Calculated properties

According to SevenNet-0 (machine-learned potential), Al<sub>6</sub>CuCo<sub>5</sub> [Cmmm] has a lowest q = 0 optical phonon frequency ν<sub>opt</sub> (minus sign if imaginary) of 85.20 cm-1. At the PBEsol level, Ag2SnBiTe4 [Imma] (Imma order with 46% unlike pairs) shows a ΔE<sub>f</sub> of -0.15 eV/atom. At the PBEsol level, URuAl5 [No. 123] (remark: not the ground state) shows an average DOS within approximately ±0.2 eV of the Fermi level of 0.866 states/eV per atom, a near-E<sub>F</sub> spin polarization of 17.09 %, an isotropic shear modulus μ (Hill approximation) of 76.96 GPa, an E<sub>VRH</sub> of 188.4 GPa, a single-crystal elastic constant C11 of 213.1 GPa and a single-crystal elastic constant C12 of 43.46 GPa. According to r2SCAN+D4, AuSr<sub>2</sub>P [R3m] has a volume of 31.5 Å³ per atom. According to LDA, C<sub>4</sub>H<sub>3</sub>N<sub>3</sub> [Pc] has a calculated electronic band gap of 4.22 eV. At the HSEsol level, AlV<sub>2</sub> [Cmcm] (remark: without LO-TO splitting) shows a highest Γ-point phonon frequency of 400 cm-1. According to rev-vdW-DF2, 2H-GaS has a volume of 21.7 Å³ per atom. Experiment gives GaS (P63/mmc) a volume of 21.57 Å³/atom (diffraction). According to LDA, Co4InNi [P-6m2] has an average DOS within approximately ±0.2 eV of the Fermi level of 0.958 states/eV per atom, a near-E<sub>F</sub> spin polarization of -58.62 %, an isotropic shear modulus μ (Hill approximation) of 80.71 GPa, an E<sub>VRH</sub> of 212.8 GPa, a single-crystal elastic constant C11 of 292.8 GPa and a single-crystal elastic constant C12 of 160.2 GPa. At the LDA+SOC level, Sr2ZrPt3Sb4 [P-4m2] (-2.4% biaxial strain in the (001) plane) shows an average DOS within approximately ±0.2 eV of the Fermi level of 0.464 states/eV per atom and a mean in-plane stress (negative in compression) of -2.374 GPa. At the HSE06 level, ReCoAs<sub>2</sub> [P6<sub>3</sub>/mmc] (remark: without LO-TO splitting) shows a highest Γ-point phonon frequency of 284 cm-1. According to PET-OMat-S (machine-learned potential), MoPtAgAl [F-43m] (remark: without LO-TO splitting) has a highest Γ-point phonon frequency of 228 cm-1. According to PBEsol, NiCoCaGe<sub>2</sub> [I-4m2] has a volume of 15.9 Å³ per atom.